When the Ag-Au-Sn compound AgAu2Sn (No. 216) is calculated with DFT (PBEsol), the mass per unit volume is 13.93 g/cm3, the mean NN distance is 2.885 Å, the a-axis lattice constant is 6.664 Å and the average of the 8 shortest interatomic distances from the Au site is 2.885 Å.

In experiments on BN (hexagonal (layered), P63/mmc), the smallest direct gap is 6.42 eV (film, 300 K, photocurrent excitation spectroscopy). We ran GW (G0W0 from LDA) on BN (boron nitride) (No. 216) (-1% biaxial strain in the (001) plane) and found that its calculated minimum direct energy gap is 10.97 eV.

When silver iodide-IV (+3% biaxial strain in the (001) plane, other dimensions held) is calculated with PBE+D3, the E_strained − E_unstrained is 6.040 meV per atom and the mean in-plane stress (negative in compression) is 0.914 GPa.

Experiment gives unstrained MnGaGe (P4/nmm) a saturation moment per atom of 0.5533 μB (4.2 K, saturation magnetization). We ran DFT (PBE) on MnGaGe (manganese gallium germanide) (No. 129) (+1% biaxial strain in the (100) plane) and found that its net magnetic moment μ is 0.68 μB/atom.

We ran DFT (PBEsol) on the Pd-In compound PdIn3 (No. 221) (on the lattice of PdCd3) and found that its Voigt-Reuss-Hill Poisson ratio ν_VRH is 0.472.

When AuTe2I (No. 51) (-1.2% biaxial strain in the (001) plane) is calculated with DFT (PBE) (remark: doubtful), the D(E) averaged from about 0.2 eV below to about 0.2 eV above E_F is 0.125 states/eV per atom.

Experimentally, GeO2 (phase not stated) has a formation enthalpy of -580 kJ/mol (298 K). When GeO2 (germanium dioxide) (No. 92) is calculated with PW91 (remark: doubtful: it includes the strain energy of another functional's geometry), the formation energy from the elements is -1.56 eV per atom.

We ran DFT (PBEsol) on Ba2Fe4S3Se3 (No. 38) (+3% shear strain between [010] and [001]) (remark: doubtful) and found that its calculated bandgap energy is 0.00 eV.

We ran DFT (PBE) on V3Sb2 (vanadium antimonide) (No. 166) (+2% biaxial strain in the (0001) plane, other dimensions held) and found that its D(E) averaged from about 0.2 eV below to about 0.2 eV above E_F is 0.893 states/eV per atom, its E_strained − E_unstrained is 11.44 meV per atom and its mean in-plane stress (negative in compression) is 4.996 GPa.

When ScInGe (scandium indium germanide) (No. 216) is calculated with DFT (PBE) (remark: doubtful: the cell is unstable against strain in DFT), the c11 is 16.73 GPa, the c12 is 60.15 GPa and the c44 is -27.72 GPa.

When the Pt-Au compound PtAu (No. 221) is calculated with PW91, the incompressibility is 189 GPa.

We ran DFT (PBEsol) on HfZrO4 (HZO) (No. 59) and found that its volume is 11.0 Å^3/atom.

We ran DFT (PBE) on LiCaNi2Ga2 (Cmcm) and found that its calculated k-mesh bandgap (can be wider than the actual bandgap, values under 0.1 eV given as 0) is 0.00 eV.

When Sc4In2SbAs (No. 123) is calculated with revPBE, the D(E) averaged from about 0.2 eV below to about 0.2 eV above E_F is 0.930 states/eV per atom.

When GaBN2 (No. 189) is calculated with PBE0@PBE, the calculated bandgap energy is 4.25 eV.

When MnCoSe (F-43m) (on the lattice of MnCoTe) is calculated with DFT (PBE), the calculated bandgap energy is 0.00 eV.

We ran PBE+D3(BJ) on SeS2 (selenium disulfide) (No. 5) (-1% biaxial strain in the (010) plane) and found that its E_strained − E_unstrained is 0.986 meV per atom and its mean in-plane stress (negative in compression) is -0.672 GPa.

When CoSbO4 (No. 119) (-1.6% biaxial strain in the (100) plane) is calculated with DFT (PBE), the volume is 11.7 Å^3/atom.

When a sheet of TiPbSe2Te2 is calculated with MS2 (remark: doubtful: it includes the strain energy of another functional's geometry), the formation energy from the elements is -0.47 eV per atom.

When Sn3Si5 (tin silicide) (No. 8) is calculated with DFT (LDA) (remark: doubtful: it includes the strain energy of another functional's geometry), the formation energy from the elements is 0.11 eV per atom.

We ran rVV10 on MnBr2 (manganese(II) bromide) (No. 12) (+1.6% biaxial strain in the (001) plane) (remark: doubtful) and found that its hole effective mass m_h* harmonically averaged over directions is 1.339 m0.

When In3P2As (No. 8) is calculated with DFT (PBEsol), the calculated minimum direct energy gap is 0.277 eV.

We ran DFT (LDA) on GaAlO3 (gallium aluminum oxide) (No. 160) and found that its hole effective mass m_h* harmonically averaged over directions is 1.222 m0.

When TiTaO4 (titanium tantalum oxide) (No. 115) is calculated with DFT (PBEsol), the D(E) averaged from about 0.2 eV below to about 0.2 eV above E_F is 0.744 states/eV per atom, the spin polarisation in the vicinity of the Fermi level is 84.00 % and the largest atomic spin magnetic moment is 0.603 μB.

We ran DFT (PBEsol) on Zn2SeTe (No. 115) (+0.5% biaxial strain in the (100) plane) and found that its unit-cell edge length c is 5.864 Å, its mass per unit volume is 5.552 g/cm3, its mean NN distance is 2.509 Å, its smallest first-neighbour distance of tellurium is 2.603 Å, its largest Te–ligand distance in the first coordination shell is 2.607 Å and its out-of-plane strain normal to (100) is -0.375 %.

We ran DFT (PBE) on Ge4C (No. 119) and found that its volume is 18.6 Å^3/atom.

When Ti3PtAl4 (Pm) (on the lattice of Ti3PtSi4) is calculated with MS2, the D(E) averaged from about 0.2 eV below to about 0.2 eV above E_F is 0.493 states/eV per atom.

When YScInN3 (yttrium scandium indium nitride) (No. 107) is calculated with DFT (PBEsol), the mass per unit volume is 6.311 g/cm3, the mean NN distance is 2.251 Å, the a-axis lattice constant is 3.304 Å, the unit-cell edge length c is 14.01 Å and the average of the 6 shortest interatomic distances from the In site is 2.357 Å.

Experimentally, TiO2 (Pbca) has a = 9.19 Å (oP24, on the paper's own axes) and a density of 4170 kg/m³ (brookite). When brookite titanium dioxide is calculated with DFT (PBEsol), the a-axis lattice constant is 5.127 Å, the length of lattice vector b is 9.172 Å, the unit-cell edge length c is 5.443 Å, the mass per unit volume is 4.145 g/cm3 and the mean NN distance is 1.879 Å.

When Cs2SnBrI5 (No. 107) (+2.4% biaxial strain in the (001) plane, other dimensions held) is calculated with DFT (PBEsol), the mean NN distance is 3.091 Å, the smallest first-neighbour distance of bromine is 2.636 Å and the largest Br–ligand distance in the first coordination shell is 2.636 Å.

We ran DFT (PBE) on SrMgH4 (Cmc21) (at 6 GPa) and found that its lowest zone-center optical phonon frequency (negative if imaginary) is 88.76 1/cm and its ε_∞ (isotropic average) is 4.413.

When MnTi2SnO6 (manganese titanium tin oxide) (No. 146) is calculated with WC (remark: doubtful: it includes the strain energy of another functional's geometry), the formation energy from the elements is -2.34 eV per atom.